Computed values

We ran r2SCAN on Sc4In2TeO12 (P1) and found that its net moment is 0.00 μB per atom.

We ran r2SCAN on tetragonal Li<sub>2</sub>EuGeS<sub>4</sub> (I-42m) and found that its volume is 20.6 Å³ per atom.

We ran r²SCAN fit to orders on YMnAsO (P4/nmm) (transition: Néel) and found that its Curie-Weiss temperature by the fit to orders is -2414 K.

We ran r2SCAN on rhombohedral LiGdPdPb<sub>6</sub> (R3m) and found that its volume is 29.0 Å³ per atom.

We ran r2SCAN on rhombohedral AlCrN<sub>2</sub> (R-3m) and found that its volume is 8.6 Å³ per atom.

Experiment gives VBr2 (P-3m1) a formation enthalpy of -87.3 kcal/mol (298 K). When orthorhombic VBr<sub>2</sub> (Pnn2) is calculated with r²SCAN+rVV10, the energy of formation is -1.23 eV per atom.

We ran r²SCAN+U on monoclinic K<sub>4</sub>GeV<sub>7</sub>O<sub>20</sub> (Pc) (remark: the magnetic order is undecided) and found that its largest atomic moment is 0.79 μB, its magnetisation is 0.05 T and its lead of parallel spins over the best other order is 0.0 meV per magnetic atom.

When rhombohedral Cs<sub>3</sub>GdHg<sub>3</sub>O<sub>6</sub> (R-3m) is calculated with PBE, the density is 5.29 g/cm³, the energy above competing phases is 19 meV/atom and the cohesive energy is 3.26 eV/atom.

In experiments on RbSnI3 (Pnma), the volume is 41.84 Å³/atom (diffraction). When cubic RbSnI<sub>3</sub> (Pm-3m) is calculated with r²SCAN+rVV10, the volume is 46.3 Å³ per atom.

When hexagonal MnCu (P6<sub>3</sub>/mmc) is calculated with PBE, the volume is 12.4 Å³ per atom.

We ran r2SCAN on hexagonal FeIr<sub>3</sub> (P6<sub>3</sub>/mmc) and found that its energy of formation is -0.07 eV per atom.

We ran r2SCAN on monoclinic Mo<sub>2</sub>As<sub>3</sub>P (Cm) and found that its volume is 16.3 Å³ per atom.